hexagonal diamond Si [P63/mmc] / GFN1-xTB (tight binding) / volume 22.0 Å³/atom; vs experiment: Si (Fd-3m): volume 20.02 Å³/atom (diffraction)
Sr2NH [R-3m, rhombohedral], uniaxially strained by -1.2% along [11-20] / PBEsol / volume 19.0 Å³/atom
tetra-auricupride (AuCu) / vdW-DF-cx / volume 14.4 Å³/atom; vs experiment: volume 14.39 Å³/atom (diffraction)
Li3As [P63/mmc, hexagonal] / PBEsol / volume 16.0 Å³/atom; vs experiment: volume 16.27 Å³/atom (diffraction)
B1 SrS, under 2 GPa / PET-OMAD-S (machine-learned potential) / volume 25.7 Å³/atom; vs experiment: SrS (Fm-3m) at ambient pressure: volume 27.26 Å³/atom (diffraction)
rock-salt BaSe [Fm-3m, cubic], biaxial ε_∥ = +1%, (001) plane / PBE / volume 38.5 Å³/atom; vs experiment: unstrained BaSe (Fm-3m): volume 35.94 Å³/atom (diffraction)
InTe [Fm-3m] / r2SCAN / volume 30.2 Å³/atom; vs experiment: volume 29.22 Å³/atom (diffraction)
ordered Ga0.5Al0.5P0.5Sb0.5 [Pmm2, orthorhombic] / PBE+D3(BJ) / volume 24.3 Å³/atom
HgF2 [Fm-3m, cubic], under 6 GPa / MACE-MPA-0 (machine-learned potential) / volume 14.4 Å³/atom; vs experiment: HgF2 (Fm-3m) at ambient pressure: volume 14.17 Å³/atom (diffraction)
KYS2 [R-3m] / PBEsol / volume 25.1 Å³/atom; vs experiment: volume 25.54 Å³/atom (293 K, diffraction)
NaCl-type KI / PBE / volume 46.2 Å³/atom; vs experiment: volume 43.78 Å³/atom (diffraction)
BaAu2 [P6/mmm, hexagonal], biaxial ε_∥ = +0.5%, (10-10) plane / optB88-vdW / volume 28.5 Å³/atom; vs experiment: unstrained BaAu2 (P6/mmm): volume 27.44 Å³/atom (diffraction)
Sc2BGe2 [I4/mmm, tetragonal] / PBEsol / volume 18.1 Å³/atom
AlAs, under 2 GPa / GFN1-xTB (tight binding) / volume 21.1 Å³/atom; vs experiment: AlAs (F-43m) at ambient pressure: volume 22.67 Å³/atom (diffraction)
TaNbMoC2 [R3m, rhombohedral] / LDA / volume 11.9 Å³/atom
rock-salt CsBr [Fm-3m, cubic] / PET-OMAD-S (machine-learned potential) / volume 46.4 Å³/atom